Computed values

Compound & Symmetry & Case & Functional & Formation energy per atom [eV per atom] & lab value \\
\hline
Sc2CdN & P6_3/mmc, #194 & - & r2SCAN & -1.17 & - \\
Cu32O & Pm-3m, #221 & spin-unpolarized & r2SCAN & 0.00 & - \\
Ba8Bi5Te & I-4, #82 & - & r2SCAN+rVV10 & -1.33 & - \\
HgInAlO4 & Imma & - & r2SCAN & -1.88 & - \\
Bi23WTe24Se24 & P1 & - & r2SCAN+rVV10 & -0.26 & - \\
CaAgZn & C2/m, #12 & - & r2SCAN+rVV10 & -0.28 & - \\
CoIn2 & Fddd, #70 & - & r2SCAN & 0.04 & - \\
CuGa7Si8O28 & P1, #1 & - & r2SCAN & -2.46 & - \\
LiAg7B24O40 & P1, #1 & - & r2SCANh & -2.25 & - \\
Co3GaPb2 & P6/mmm, #191 & - & r2SCAN & 0.26 & - \\
VCd7Si8As4P12 & P1, #1 & - & HSE06 & -0.26 & - \\
MgB2C2 & I4/mcm & - & HSE06 & -0.03 & - \\
barium chlorapatite (Ba5(PO4)3Cl) & - & - & HSE06 & -3.02 & - \\
SrPbGeO4 & P2_12_12_1, #19 & - & HSE06 & -2.01 & - \\
monoclinic FeAsO4 & P21/c & - & r2SCAN+rVV10 & -1.50 & formation enthalpy = -899 kJ/mol, or -1.553 eV/atom (298.15 K, calorimetry) \\
NaYbS2 & R-3m, #166 & - & r2SCAN+rVV10 & -1.93 & - \\